Computed values

| Crystal | Symmetry | System | Theory | Remark | Result | lab value |
|---|---|---|---|---|---|---|
| monoclinic Sn₄GeSi₇ | #8 | +2% uniaxial strain along [010], other dimensions held | r²SCAN | - | ⟨dNN⟩ 2.471 angstrom; minimum first-shell coordination distance d_min of Si 2.376 angstrom; maximum distance from Si to its first-shell neighbors 2.630 angstrom | - |
| orthorhombic CuNi₅F₁₂ | #65 | - | PBE+U | - | highest spin moment of any atom 1.840 μ_B | - |
| tetragonal ordered InP₀.₈Sb₀.₂ | #82 | - | GFN1-xTB (tight binding) | - | Voigt–Reuss–Hill shear modulus 20.35 GPa; modulus of elasticity (Hill average) 55.15 GPa; second-order elastic constant C11 85.49 GPa; second-order elastic constant C12 49.30 GPa; second-order elastic constant C13 54.22 GPa; second-order elastic constant C33 82.88 GPa | - |
| monoclinic ordered Mg₀.₂₅Hg₀.₇₅O | #6 | - | SevenNet-0+D3(BJ) (machine-learned potential) | - | bulk modulus K 95 GPa | - |
| rhombohedral ordered Ge₁.₅Sn₁.₅N₄ | #166 | +1% biaxial strain in the (11-20) plane | rSCAN | - | calculated E_gap 0.82 eV | - |
| Cu4SbAs | P4mm | - | PET-MAD-S 1.6 (machine-learned potential) | - | second-order elastic constant C44 9.90 GPa | - |
| WMoAgAl5 | P4/mmm | +3.6% biaxial strain in the (100) plane | EAM (force field) | - | volume per atom 17.4 Å³ per atom | - |
| rhombohedral Y₂Pd₂SiTe | #160 | - | PET-OMat-S (machine-learned potential) | without LO-TO splitting | top zone-centre optical mode 239 1/cm | - |
| ZrPtSe4 | P21/m | - | LDA | doubtful: the gap is so narrow that the bands may be inverted | directionally averaged hole effective mass (harmonic mean) 0.531 m₀ | - |
| trigonal ordered Sc₀.₂₅Ga₀.₂₅Al₀.₅N | #156 | - | SevenNet-0 (machine-learned potential) | - | lowest optical phonon frequency at Γ (imaginary shown as negative) 60.87 1/cm | - |
| trigonal ordered MgS₀.₅Se₀.₅ | #156 | - | GGA-PBEsol | - | volume per atom 24.3 Å³ per atom | - |
| orthorhombic NaFeF₃ | #63 | - | GGA-PBEsol | - | formation energy per atom -2.21 eV per atom | - |
| trigonal In₃Ga₂AlSb₆ | #156 | - | GGA-PBEsol | - | volume per atom 31.7 Å³ per atom | - |
| rhombohedral ordered GaAs₀.₅Sb₀.₅ | #160 | +4.5% uniaxial strain along [0001] | r²SCAN | - | a-axis length 4.148 angstrom; unit cell dimension c 42.79 angstrom; mass per unit volume 5.253 g/cc; ⟨dNN⟩ 2.559 angstrom; minimum first-shell coordination distance d_min of Sb 2.611 angstrom; maximum distance from Sb to its first-shell neighbors 2.743 angstrom | - |
| zinc-blende CdSe | #216 | - | GGA-PBEsol | without LO-TO splitting | top zone-centre optical mode 167 1/cm | zone-centre TO phonon 169 cm⁻¹ (zincblende, 300 K) |
| orthorhombic NaTlZn₂F₆ | #25 | at 5 GPa | GGA-PBEsol | - | electron band mass 0.59 m₀ | - |
| monoclinic Cu₅NiSn₂ | #6 | +1.6% uniaxial strain along [001], other dimensions held | LAK | - | electronic density of states near the Fermi level (within about 0.2 eV) 0.334 states/eV per atom | - |
| trigonal CdGeSb₂Se₅ | #156 | +0.5% biaxial strain in the (0001) plane | rev-vdW-DF2 | - | out-of-plane strain normal to (0001) -0.568 % | - |
| tetragonal ordered BaZr₀.₅Ti₀.₅O₃ | #123 | - | GGA-PBEsol | - | formation energy per atom -3.29 eV per atom | - |
| orthorhombic GeSc₂Se₂Te₂ | #25 | - | PET-OMAD-S (machine-learned potential) | without LO-TO splitting | top zone-centre optical mode 233 1/cm | - |
| InAlO3 | Pm-3m | - | r²SCAN | doubtful | electronic density of states near the Fermi level (within about 0.2 eV) 0.164 states/eV per atom | - |
| HfPb5C3Ge3 | P3m1 | - | r²SCAN | - | calculated E_gap 0.00 eV | - |
| monoclinic NiV₂O₆ | #12 | - | GGA-PBEsol | - | average Ni-site bond length (6 nearest neighbors) 2.011 angstrom | - |
| zinc-blende InP | - | +2.4% biaxial strain in the (001) plane | GGA-PBEsol | without LO-TO splitting | top zone-centre optical mode 289 1/cm | unstrained InP (zinc blende (B3), F-43m): highest zone-centre phonon 306.9 cm⁻¹ (confocal micro-Raman) |